vdW-DF2 run on Sc3C2F (P-3m1), (11-20) surface, 9.9 Å film finished: electron affinity = 2.50 eV
rev-vdW-DF2 run on lead tin oxide PbSnO2 (P4mm, No. 99), neutral point defect Vac(Pb), 32-atom cell, chemical potentials of the pure elements finished: ΔE_f = 3.15 eV
PBEsol+D3 run on LiAg3O2 (Ibam) finished: average volume per atom = 13.3 Å³ per atom [experiment: volume = 14.10 Å³/atom (diffraction)]
PBEsol run on Ti2CN (R-3m, No. 166), point defect O(C), with 14.3% oxygen finished: DOS near E_F (about ±0.4 eV) = 0.323 states/eV per atom
PBEsol run on TlAl (R-3m) (remark: doubtful) finished: cell parameter along the c axis = 15.09 angstrom
r²SCAN run on TiCu2 intermetallic (Cmcm, No. 63), (001) surface plane, film 10.9 angstroms in thickness finished: surface formation energy = 1.77 J/m2
rev-vdW-DF2 run on SnGeS2 (Pmc2_1, No. 26), sheet, 4 monolayers finished: mean distance to the closest neighbouring atom = 2.511 angstrom, geometric thickness (center to center of the outermost atoms) = 19.14 angstrom, avg. interlayer spacing = 5.450 angstrom
PBE run on 1T-CrTe2, sheet, 3 monolayers finished: net spin moment = 0.82 μ_B/atom
LDA run on Mo2SSe3 (P3m1), neutral S interstitial, 24-atom cell, from the pure elements (remark: doubtful: it includes the strain energy of another functional's geometry) finished: ΔE_f = 2.30 eV
RPBE run on A15 Mo3Ir, point defect Ni(Ir), substitution level 1/8 (remark: doubtful: it includes the strain energy of another functional's geometry) finished: ΔE_sub = 0.59 eV
rVV10 run on H2CoO2 (C2/m), neutral H vacancy, 30-atom cell finished: computed energy separation between the highest filled and lowest empty states = 0.240 eV
PBE+U run on lithium indium cobalt oxide Li3In2CoO6 (C2/m, No. 12) (remark: doubtful) finished: harmonic mean of the directional hole effective masses = 1.880 m_e